Simulation summary

L12 NbRh<sub>3</sub> was studied in PBEsol, where its near-Fermi-level density of states (DOS, window half-width ≈ 0.2 eV) equals 0.551 states/eV per atom and its avg. Fermi velocity v<sub>F</sub> equals 5.320 10⁵ m/s.
Within MS-PBEl, a (11-20)-oriented surface of CdSnAsSb in R3m (8.9 Å film) is found to have a theoretical direct band gap of 0.555 eV.
Measurements on MgZn2O3 (alloy, P63mc) find a band gap of 3.99 eV (film, optical transmission). A (10-10)-oriented surface of MgZn<sub>2</sub>O<sub>3</sub> in P-3m1 (7.8 Å film) was studied in HSE12s, where its theoretical band gap equals 2.76 eV.
Within LDA, a neutral missing lanthanum atom (VLa) in LaNbO<sub>4</sub> in P2<sub>1</sub> (24-atom cell, from the pure elements) (remark: doubtful: it includes the strain energy of another functional's geometry) is found to have an E<sub>f</sub> of 14.79 eV.